First-principles data

As measured, Ba2LaBiO6 (C2/m) has a band gap of 1.6 eV (optical absorption). monoclinic Ba2LaBiO6 (C2/m, no. 12) (start: r²SCAN) was studied in G0W0 from r²SCAN, where its G0W0-corrected r2SCAN minimum direct band gap equals 4.10 eV and its energy of the minimum direct gap above Eg in r²SCAN-based G₀W₀ equals 0.20 eV.
orthorhombic yttrium(III) fluoride (Pnma, no. 62) (start: r²SCAN) was studied in G0W0 from r²SCAN, where its G0W0-corrected r2SCAN minimum direct band gap equals 12.26 eV and its energy of the minimum direct gap above Eg in r²SCAN-based G₀W₀ equals 0.00 eV.
As measured, BeTe (F-43m) has a smallest direct gap of 4.1 eV (zinc blende, 300 K, optical reflection). Within G0W0 from r²SCAN, BeTe (F-43m) (start: r²SCAN) is found to have a G0W0-corrected r2SCAN minimum direct band gap of 5.06 eV and an energy of the minimum direct gap above Eg in r²SCAN-based G₀W₀ of 1.83 eV.
hexagonal CaIn2P2 (P63/mmc, no. 194) (start: r²SCAN) was studied in G0W0 from r²SCAN, where its G0W0-corrected r2SCAN minimum direct band gap equals 1.34 eV and its energy of the minimum direct gap above Eg in r²SCAN-based G₀W₀ equals 0.08 eV.
Measurements on As2Se3 (phase not stated) find a smallest direct gap of 2.2 eV (single crystal, optical absorption and photoconduction). alpha-diarsenic triselenide (start: r²SCAN) was studied in G0W0 from r²SCAN, where its G0W0-corrected r2SCAN minimum direct band gap equals 2.43 eV and its energy of the minimum direct gap above Eg in r²SCAN-based G₀W₀ equals 0.23 eV.
Within G0W0 from r²SCAN, Li5TaO5 (C2/m) (start: r²SCAN) is found to have a G0W0-corrected r2SCAN minimum direct band gap of 6.68 eV and an energy of the minimum direct gap above Eg in r²SCAN-based G₀W₀ of 0.24 eV.
In experiments on CdGa2O4 (Fd-3m), the band gap is 3.5 eV (powder, diffuse reflectance). spinel cadmium gallium oxide (Fd-3m, no. 227) (start: r²SCAN) was studied in G0W0 from r²SCAN, where its G0W0-corrected r2SCAN minimum direct band gap equals 3.94 eV and its energy of the minimum direct gap above Eg in r²SCAN-based G₀W₀ equals 0.12 eV.
CaFe2O4-type BaLa2O4 (start: r²SCAN) was studied in G0W0 from r²SCAN, where its G0W0-corrected r2SCAN minimum direct band gap equals 5.07 eV and its energy of the minimum direct gap above Eg in r²SCAN-based G₀W₀ equals 0.05 eV.
Within G0W0 from r²SCAN, orthorhombic calcium scandium oxide (Cmcm, no. 63) (start: r²SCAN) is found to have a G0W0-corrected r2SCAN minimum direct band gap of 5.52 eV and an energy of the minimum direct gap above Eg in r²SCAN-based G₀W₀ of 0.20 eV.
trigonal potassium hexacyanoplatinate (P-31m, no. 162) (start: r²SCAN) was studied in G0W0 from r²SCAN, where its G0W0-corrected r2SCAN minimum direct band gap equals 9.30 eV and its energy of the minimum direct gap above Eg in r²SCAN-based G₀W₀ equals 0.00 eV.
cubic ordered ZnTe0.75Se0.25 (P-43m, no. 215) (start: r²SCAN) was studied in G0W0 from r²SCAN, where its G0W0-corrected r2SCAN minimum direct band gap equals 2.38 eV and its energy of the minimum direct gap above Eg in r²SCAN-based G₀W₀ equals 0.00 eV.
Within G0W0 from r²SCAN, orthorhombic Al2SeO6 (Pnnm, no. 58) (start: r²SCAN) is found to have a G0W0-corrected r2SCAN minimum direct band gap of 5.95 eV and an energy of the minimum direct gap above Eg in r²SCAN-based G₀W₀ of 0.00 eV.
Within G0W0 from r²SCAN, chalcopyrite BeSiAs2 (start: r²SCAN) is found to have a G0W0-corrected r2SCAN minimum direct band gap of 1.95 eV and an energy of the minimum direct gap above Eg in r²SCAN-based G₀W₀ of 0.04 eV.
Within G0W0 from r²SCAN, tetragonal NaGaTe2 (I4/mcm, no. 140) (start: r²SCAN) is found to have a G0W0-corrected r2SCAN minimum direct band gap of 1.45 eV and an energy of the minimum direct gap above Eg in r²SCAN-based G₀W₀ of 0.20 eV.
orthorhombic ordered InAs0.75P0.25 (Pmm2, no. 25) (start: r²SCAN) was studied in G0W0 from r²SCAN, where its G0W0-corrected r2SCAN minimum direct band gap equals 0.57 eV and its energy of the minimum direct gap above Eg in r²SCAN-based G₀W₀ equals 0.00 eV.
Within G0W0 from r²SCAN, Zn2Te3O8 (C2/c) (start: r²SCAN) is found to have a G0W0-corrected r2SCAN minimum direct band gap of 5.50 eV and an energy of the minimum direct gap above Eg in r²SCAN-based G₀W₀ of 0.01 eV.
GeTe2 (I-42d) (start: r²SCAN) was studied in G0W0 from r²SCAN, where its G0W0-corrected r2SCAN minimum direct band gap equals 1.72 eV and its energy of the minimum direct gap above Eg in r²SCAN-based G₀W₀ equals 0.76 eV.
When GaO(OH) (α, orthorhombic, Pnma) is measured, the optical gap is 5.27 eV (direct allowed, sol-gel film on quartz annealed at 300 C, UV-VIS absorption). alpha-GaO(OH) (Pnma) (start: r²SCAN) was studied in G0W0 from r²SCAN, where its G0W0-corrected r2SCAN minimum direct band gap equals 6.36 eV and its energy of the minimum direct gap above Eg in r²SCAN-based G₀W₀ equals 0.03 eV.
Within G0W0 from r²SCAN, monoclinic Sb2O2(SO4) (C2/c, no. 15) (start: r²SCAN) is found to have a G0W0-corrected r2SCAN minimum direct band gap of 5.62 eV and an energy of the minimum direct gap above Eg in r²SCAN-based G₀W₀ of 0.13 eV.
monoclinic ordered BePbAs0.5P1.5 (C2, no. 5) (start: r²SCAN) was studied in G0W0 from r²SCAN, where its G0W0-corrected r2SCAN minimum direct band gap equals 0.79 eV and its energy of the minimum direct gap above Eg in r²SCAN-based G₀W₀ equals 0.17 eV.
Within G0W0 from r²SCAN, tetragonal TlYTe4 (P4/nbm, no. 125) (start: r²SCAN) is found to have a G0W0-corrected r2SCAN minimum direct band gap of 1.77 eV and an energy of the minimum direct gap above Eg in r²SCAN-based G₀W₀ of 1.03 eV.
InGaSnO5 (P2/m) (start: r²SCAN) was studied in G0W0 from r²SCAN, where its G0W0-corrected r2SCAN minimum direct band gap equals 3.89 eV and its energy of the minimum direct gap above Eg in r²SCAN-based G₀W₀ equals 0.01 eV.
Experimentally, Bi2S3 (Pnma) has a smallest direct gap of 1.7 eV (electrodeposited film). Within G0W0 from r²SCAN, orthorhombic bismuth sulphide (start: r²SCAN) is found to have a G0W0-corrected r2SCAN minimum direct band gap of 2.01 eV and an energy of the minimum direct gap above Eg in r²SCAN-based G₀W₀ of 0.04 eV.
Within G0W0 from r²SCAN, rhombohedral calcium carbodiimide (R-3m, no. 166) (start: r²SCAN) is found to have a G0W0-corrected r2SCAN minimum direct band gap of 6.58 eV and an energy of the minimum direct gap above Eg in r²SCAN-based G₀W₀ of 0.68 eV.
triclinic ordered Ge0.1875Si0.8125 (P1, no. 1) (start: r²SCAN) was studied in G0W0 from r²SCAN, where its G0W0-corrected r2SCAN minimum direct band gap equals 1.56 eV and its energy of the minimum direct gap above Eg in r²SCAN-based G₀W₀ equals 0.30 eV.
Within G0W0 from r²SCAN, rhombohedral Ba3Sc(BO3)3 (R-3, no. 148) (start: r²SCAN) is found to have a G0W0-corrected r2SCAN minimum direct band gap of 7.61 eV and an energy of the minimum direct gap above Eg in r²SCAN-based G₀W₀ of 0.06 eV.
monoclinic Ba2Ti3Nb4O18 (P21/c, no. 14) was studied in G0W0 from r²SCAN, where its G0W0-corrected r2SCAN minimum direct band gap equals 4.64 eV and its energy of the minimum direct gap above Eg in r²SCAN-based G₀W₀ equals 0.06 eV.
Within G0W0 from r²SCAN, rhombohedral YAg3Te3 (R-3, no. 148) (start: r²SCAN) is found to have a G0W0-corrected r2SCAN minimum direct band gap of 1.93 eV and an energy of the minimum direct gap above Eg in r²SCAN-based G₀W₀ of 0.00 eV.
cubic Ca3SnSe4 (Pm-3m, no. 221) (start: r²SCAN) was studied in G0W0 from r²SCAN, where its G0W0-corrected r2SCAN minimum direct band gap equals 0.46 eV and its energy of the minimum direct gap above Eg in r²SCAN-based G₀W₀ equals 0.00 eV.
Experimentally, LaAlO3 (R-3c) has a band gap of 5.6 eV (single crystal, optical measurement). Within G0W0 from r²SCAN, rhombohedral LaAlO3 (R-3c) (start: r²SCAN) is found to have a G0W0-corrected r2SCAN minimum direct band gap of 6.16 eV and an energy of the minimum direct gap above Eg in r²SCAN-based G₀W₀ of 0.11 eV.
monoclinic PrAsO3 (P21/c, no. 14) (start: r²SCAN) was studied in G0W0 from r²SCAN (remark: 4f levels left out), where its G0W0-corrected r2SCAN minimum direct band gap equals 5.78 eV and its energy of the minimum direct gap above Eg in r²SCAN-based G₀W₀ equals 0.06 eV.
Within G0W0 from r²SCAN, orthorhombic titanium nitride fluoride (Pmmn, no. 59) (start: r²SCAN) is found to have a G0W0-corrected r2SCAN minimum direct band gap of 1.87 eV and an energy of the minimum direct gap above Eg in r²SCAN-based G₀W₀ of 0.00 eV.